{"formula": "Co2AgS4", "sg": "Fd-3m", "xc": "r2SCAN", "volume [Å³/atom]": 16}
{"formula": "trigonal RaAs2O6", "sg": "P-31m", "case": "uniaxially strained by +0.8% along [1-100]", "xc": "HSE06", "volume [Å³/atom]": 14}
{"formula": "orthorhombic silver dicyanamide", "sg": "Cmcm", "case": "uniaxially strained by -1% along [001]", "lab value": "unstrained AgC2N3 (Pnma): volume = 14.53 Å³/atom (diffraction)", "xc": "PBEsol", "volume [Å³/atom]": 15}
{"formula": "monoclinic hafnium titanium vanadium selenide HfTiVSe6", "sg": "Cm", "xc": "r²SCAN+D3(BJ)", "volume [Å³/atom]": 22}